When orthorhombic Ag1 Ga1 S1 Se1 (I212121) is calculated with r2SCAN, the electron effective mass m* is 0.14 m_e.

We ran PBE+D3(BJ) on hexagonal Mo1 S4 W1 (P-6m2) (biaxial ε∥ = +2.4%, (0001) plane) and found that its calculated lowest direct band-gap energy E_dir is 1.288 eV. In experiments on unstrained Mo0.5W0.5S2 (alloy, P63/mmc), the smallest direct gap is 1.86 eV (300 K, A exciton transition energy, exciton binding not added).

When α-silicon nitride (biaxial ε∥ = -0.5%, (11-20) plane) is calculated with PBEsol (remark: doubtful), the hole eff. mass (directional harmonic avg.) is 1.364 m_e.

We ran SevenNet-l3i5 (machine-learned potential) on Ge3As4 (P31c) and found that its lowest q = 0 optical phonon frequency ν_opt (minus sign if imaginary) is 36.87 cm⁻¹.

When cubic Li2 Pb1 Tl1 (Fm-3m) (keeping the Li2CdPb lattice) is calculated with PBE (remark: doubtful), the DOS within ~0.2 eV of EF is 0.413 states/eV per atom and the mean magnitude of the group velocity on the Fermi surface is 10.80 10⁵ m/s.

We ran PBE+U on tetragonal Cs1 F12 Na3 V2 (P-4m2) and found that its formation energy from the elements is -3.04 eV per atom.

We ran PBE on orthorhombic C1 Ti1 W1 (Pna21) and found that its unit-cell parameter a is 5.258 Å, its cell length b is 6.036 Å, its unit-cell edge length c is 4.772 Å, its D_calc is 10.69 g/cm3, its average nearest-neighbor distance ⟨dNN⟩ is 2.109 Å and its shortest W–X distance (X in the first shell) is 2.106 Å.

We ran PET-OMat-S (machine-learned potential) on L10 PtZn (P4/mmm) and found that its volume is 14.6 Å3/atom. Measurements on PtZn (P4/mmm) find a volume of 14.40 Å³/atom (diffraction).

We ran PET-OMat-S (machine-learned potential) on monoclinic Ge1 O6 Si2 (C2) (uniaxial ε_[100] = +3%, ε⊥ = 0) and found that its strain energy is 2.933 meV/atom and its uniaxial tensile stress (negative in compression) is 2.318 GPa.

We ran PBEsol on rhombohedral Al3 As2 In1 P2 (R3m) and found that its unit-cell parameter a is 4.015 Å, its unit-cell edge length c is 78.61 Å, its D_calc is 3.699 g/cm3, its average nearest-neighbor distance ⟨dNN⟩ is 2.416 Å, its shortest As–X distance (X in the first shell) is 2.457 Å and its largest As–ligand distance in the first coordination shell is 2.626 Å.

When LaThRu6B4 (P6/mmm) is calculated with r2SCAN, the DOS within ~0.4 eV of EF is 0.643 states/eV per atom.

We ran r2SCAN on Ni3Fe (Fm-3m) and found that its mean magnitude of the group velocity on the Fermi surface is 2.677 10⁵ m/s and its maximum local spin moment is 3.072 μB. As measured, Ni3Fe (Cu3Au type, Pm-3m) has an ordered moment of 2.97 μB (for Fe, ordered, neutron diffraction).

When trigonal Al4 B1 N6 Y1 (P3m1) is calculated with PBEsol (remark: doubtful), the electron effective mass m* is 0.53 m_e.

We ran PW91 on tetragonal zirconium silicon sulfide (P4/nmm) (remark: without LO-TO splitting) and found that its ω_max(Γ) is 337 cm⁻¹. As measured, it has a highest zone-centre phonon of 347 cm⁻¹ (tetragonal PbFCl-type, single crystal, 300 K, Raman spectroscopy).

We ran PBE+U on tetragonal F1 Fe1 O3 Pb2 (P4/nmm) and found that its formation energy from the elements is -1.77 eV per atom.

We ran rev-vdW-DF2 on trigonal Al2 Ge2 O5 (P-3m1) (remark: without LO-TO splitting) and found that its ω_max(Γ) is 642 cm⁻¹.